First-principles data

Formula	Space group	System	Theory	Cell volume per atom [Å³/atom]	lab value
TiVNb2O8	Immm, orthorhombic	-	DFT-HSE06	11.0	-
SrAu2ZnGa	I-4m2	-	PET-OMat-S (machine-learned potential)	22.3	-
InGa5P5As	P3m1, trigonal	-	DFT-r2SCAN	21.5	-
KTaO3	Pm-3m	-2% uniaxial strain along [111]	DFT (LDA)	12.3	unstrained KTaO3 (Pm-3m): volume = 12.69 Å³/atom (298 K, diffraction)
FePtPdCu	F222, orthorhombic	-	DFT-r2SCAN	13.6	-
Pt4Al3Ge	Pm	-	DFT-PBEsol	15.7	-
ordered Mg0.4Cd0.6Se	I-4m2, tetragonal	-0.5% equibiaxial strain in (001)	r2SCAN+rVV10	27.3	-
Cs3WO3F3	R3	-	DFT-PBEsol	21.2	-
RuPtO4	Cmmm, orthorhombic	at p = 4 GPa	WC	10.5	-
Hf2NbIn	P4/mmm, tetragonal	-	MACE-MPA-0 (machine-learned potential)	21.1	-
WRu3In2	P4/mmm, tetragonal	-	SCAN+rVV10	15.7	-
HfAuPtZn	F-43m, cubic	-	DFT (LDA)	16.2	-